Computed values

We ran SevenNet-l3i5 (machine-learned potential) on ZnBa$_3$As$_2$O (space group #123) and found that its volume is 33.8 Å³ per atom.

We ran r²SCAN+rVV10 on PdS6Br2 (space group P-1) (-0.5% uniaxial strain along [001]) and found that its volume is 23.6 Å³ per atom.

We ran DFT (r2SCAN) on Al$_4$Ni$_3$Co (space group #47) and found that its volume is 11.6 Å³ per atom.

When WV$_2$O$_8$ (space group #1) (Cm atomic arrangement with 20% mixed pairs) is calculated with DFT (PBEsol), the volume is 12.8 Å³ per atom.

When IrAuY$_2$ (space group #225) is calculated with DFT (r2SCAN), the volume is 21.4 Å³ per atom.

When AgCaAs (space group #187) is calculated with SevenNet-l3i5 (machine-learned potential), the volume is 23.7 Å³ per atom. In experiments on AgCaAs (P-62m), the volume is 21.32 Å³/atom (diffraction).

When SnAu$_2$Mn (space group #225) (+1.5% [111] uniaxial strain) is calculated with MS2, the volume is 18.1 Å³ per atom.

We ran DFT (r2SCAN) on YCa$_3$NP$_2$ (space group #71) (-1.5% [001] uniaxial strain) and found that its volume is 22.1 Å³ per atom.

When AlIn$_2$N$_3$ (space group #139) is calculated with r²SCAN-L, the volume is 11.5 Å³ per atom.

When ordered MoS$_{0.5}$Se$_{1.5}$ (space group #31) is calculated with rev-vdW-DF2, the volume is 20.3 Å³ per atom.

When CrCo4Ga3 (space group P4/mmm) (at 4 GPa) is calculated with DFT (r2SCAN), the volume is 11.4 Å³ per atom.

When L10 PtCo (+1.5% isotropic strain within the (001) plane) is calculated with OFR2, the volume is 13.2 Å³ per atom. Experimentally, unstrained PtCo (P4/mmm) has a volume of 13.34 Å³/atom (diffraction).